First-principles data

ZrCs2O2F2 [I4/mmm]; r2SCAN+rVV10; volume 19.0 Å³ per atom
Tl2TeO3 [P3]; DFT (r2SCAN); volume 22.0 Å³ per atom; vs measured: Tl2TeO3 (Pban): volume 20.07 Å³/atom (diffraction)
KLi3I4 [I-42m]; DFT (r2SCAN); volume 35.2 Å³ per atom
LaLi2Se2I [P-3m1]; DFT (r2SCAN); volume 26.6 Å³ per atom
Pt3Ba8 [R-3]; DFT (r2SCAN); volume 45.3 Å³ per atom
brunogeierite (Fe2GeO4); r2SCAN+U; volume 10.7 Å³ per atom; vs measured: volume 10.63 Å³/atom (diffraction)
SrBON [P2_1/c]; DFT (r2SCAN); volume 12.8 Å³ per atom; vs measured: volume 12.76 Å³/atom (diffraction)
CdYKTe3 [Cmcm]; r2SCAN+rVV10; volume 33.8 Å³ per atom
ThNF [P-3m1]; r2SCAN+D4; volume 16.1 Å³ per atom
CrIn3O6 [P1]; r2SCAN+U; volume 12.3 Å³ per atom
ordered K2Se0.5S0.5 [I4_1/amd]; DFT (r2SCAN); volume 35.8 Å³ per atom
La4PSe3 [Pm-3m]; r2SCAN+rVV10; volume 27.9 Å³ per atom
BaSbS3 [P2_1/c]; DFT (r2SCAN); volume 30.7 Å³ per atom
Zr3Si2 [P4/mbm]; DFT-PBEsol; volume 18.2 Å³ per atom
Pb2(CO3)I2 [P4/mbm]; r2SCAN+rVV10; volume 21.9 Å³ per atom
ZrMg2 [P4/nmm]; DFT (r2SCAN); volume 22.5 Å³ per atom